DFT results

Task: estimate the PET-OMat-S+D3(BJ) (machine-learned potential) result for GaAlAsSb in Pmm2.
Answer: average volume per atom 25.8 Å3/atom

Q: What does DFT-PBEsol give for anatase titania (+1.5% (001) biaxial strain)?
A: The lowest q = 0 optical phonon frequency ν_opt (minus sign if imaginary) is 110.5 1/cm, the average high-frequency dielectric constant is 6.770, the static refractive index n(0) averaged over directions is 2.602 and the n_e − n_o is -0.099.
As measured, unstrained TiO2 (anatase, I41/amd) has an electronic permittivity of 6.25 (single crystal, from square of refractive index), a refractive index of 2.55 (powder) and a size of the birefringence of 0.0732 (at 589 nm, 298 K).

Q: What does DFT-PBE give for Cd2Mn2SeTe3 in P3m1?
A: The average volume per atom is 25.6 Å3/atom.

Q: What does DFT-PBEsol give for Li2VSe2 in Fmm2?
A: The a-axis length is 8.146 Å, the b-axis lattice constant is 8.422 Å, the length of lattice vector c is 11.76 Å, the ρ is 3.666 g/cm³, the mean nearest-neighbor separation is 2.510 Å and the d_min(V–first shell) is 2.482 Å.

Q: What does DFT-PBE give for AuBiZr2O6 in P4/mmm?
A: The average volume per atom is 14.0 Å3/atom.

Task: estimate the GLLB-SC result for NaInSe2 in R-3m ([1-100] axis strained uniaxially by +2.4%).
Answer: theoretical min. direct gap 2.442 eV

Q: What does MACE-MPA-0 (machine-learned potential) give for copper aluminum telluride in P3m1 (remark: without LO-TO splitting)?
A: The maximum zone-center phonon frequency (no LO-TO splitting) is 324 1/cm.

Task: estimate the DFT-r2SCAN result for Ba2BiTaO6 in P4/mmm.
Answer: electronic density of states near the Fermi level (within about 0.2 eV) 0.087 states/eV per atom

Task: estimate the PW91 result for Ta2VC3 in Immm (+2.4% (001) biaxial strain).
Answer: electronic density of states near the Fermi level (within about 0.2 eV) 0.487 states/eV per atom, elastic strain energy 23.34 meV/atom and direction-averaged in-plane stress σ_ip (positive for tension) 14.18 GPa

Task: estimate the DFT-PBE result for Sr3Ti2HfO9 in P4/mmm (+2.25% biaxial strain in (001), no Poisson relaxation) (remark: doubtful).
Answer: orientationally averaged effective hole mass (harmonic average) 1.356 m₀ and elastic strain energy 14.83 meV/atom

Q: What does DFT-r2SCAN give for HfGe3O8 in C2/m?
A: The theoretical min. direct gap is 2.219 eV.

Q: What does DFT-PBE give for LaLuF6 in P2/m (on the lattice of YLuF6) (remark: doubtful)?
A: The lowest q = 0 optical phonon frequency ν_opt (minus sign if imaginary) is -168.2 1/cm.

Q: What does DFT-PBE give for α-RbAlF4 in P4/mbm?
A: The average volume per atom is 14.5 Å3/atom.
Experiment gives it a volume of 13.84 Å³/atom (diffraction).

Q: What does PET-MAD-S 1.6 (machine-learned potential) give for ZrTi3V2N6 in Pmm2 (-0.8% (001) biaxial strain)?
A: The average volume per atom is 9.6 Å3/atom.

Task: estimate the HSE03 result for ordered Sc0.5Ga0.5N in R-3m (+1% (10-10) biaxial strain).
Answer: theoretical energy band gap 2.45 eV

Task: estimate the HSE06@PBE result for ordered AlAs0.5Sb0.5 in P3m1 (-3% (0001) biaxial strain).
Answer: theoretical energy band gap 1.04 eV